{"formula": "CuZr", "sg": "Cm", "xc": "PBEsol", "lattice parameter a [Å]": 6.401, "unit-cell parameter b [Å]": 8.158, "c-axis lattice parameter [Å]": 5.384, "ρ [g cm⁻³]": 7.607, "average nearest-neighbor distance ⟨dNN⟩ [Å]": 2.618, "β angle of the conventional unit cell [degrees]": 106.0, "experiment": "CuZr (amorphous): density 7.404 g/cm³"}
{"formula": "FePt3", "sg": "P4/mmm", "case": "at p = 3 GPa", "xc": "MEAM (force field)", "volume [Å3/atom]": 14.0, "experiment": "FePt3 (Pm-3m) at ambient pressure: volume 14.42 Å³/atom (diffraction)"}